r2SCAN run on Sc₆As₅Se (space group C2/m, #12) finished: formation enthalpy = -1.67 eV per atom
r2SCAN run on HfCu2Al5 (space group I4/mmm) finished: formation enthalpy = -0.32 eV per atom
r2SCAN run on SnSi₂₃ (space group Pm3̄n, #223) finished: formation enthalpy = 0.15 eV per atom
r2SCAN run on Na₃AgS₂ (space group Ibam, #72) finished: mean atomic volume = 23.0 Å³/atom; vs lab value: volume 23.06 Å³/atom (diffraction)
r²SCAN+rVV10 run on Zr5SiSb3 (space group P63/mcm), (21-30) surface finished: work function φ = 4.01 eV
HSE06+D3 run on Na₂TiBr₆ (space group R3̄, #148) finished: net spin moment = 0.00 μB/atom
r2SCAN run on FeBi (space group P6₃/mmc, #194) finished: mean atomic volume = 21.4 Å³/atom
r2SCAN run on FeAs₂ (iron diarsenide) (space group Pnnm, #58) finished: formation enthalpy = -0.13 eV per atom; vs lab value: formation enthalpy -86 kJ/mol (powder, high-temperature calorimetry by Stolyarova)
G0W0 from r²SCAN (with r²SCAN's spin-orbit coupling added) run on Cs₂Ag₁₂Te₇ (space group P3̄, #147) finished: calculated smallest direct gap from G0W0 with spin-orbit coupling = 0.91 eV, calculated ΔEg (direct minus fundamental, SOC-corrected G0W0) = 0.00 eV
r2SCAN run on Sn₂O₃ (tin sesquioxide) (space group R3̄, #148) finished: hydrogenic acceptor level depth EA − EV = 196.1 meV, effective acceptor Bohr radius aA = 4.4 Å, total (electronic + ionic) dielectric constant ε0 for screening of a point charge = 8.5
PBEsol run on Zr₂Ni₃Si₄ (space group Cmce, #64) finished: net spin moment = 0.00 μB/atom
r2SCAN run on ilmenite NaBiO3 (space group R-3) finished: electronic dielectric permittivity εel (r2SCAN meta-GGA) = 4.01
r²SCAN+rVV10 run on NiBi₃ (3 0 1) (space group Im3̄, #204), spin polarization neglected finished: γ_surf = 0.74 J/m^2
r²SCAN+rVV10 run on triclinic nickel metavanadate finished: G-modulus = 67 GPa, tensile modulus = 170 GPa
PBEsol run on Zr₄SiN₂ (space group Cmcm, #63) finished: calculated band gap = 0.00 eV
the study of a defect (r²SCAN+rVV10, against HSE06's band edges) run on Hg2Cd3SeS4 (space group I-4m2), Bi on S's site finished: defect formation enthalpy at mid-gap EF under the growth conditions most favourable to the defect = 2.31 eV, defect formation energy at mid-gap on the lowest-energy site under the most favorable growth conditions = 2.31 eV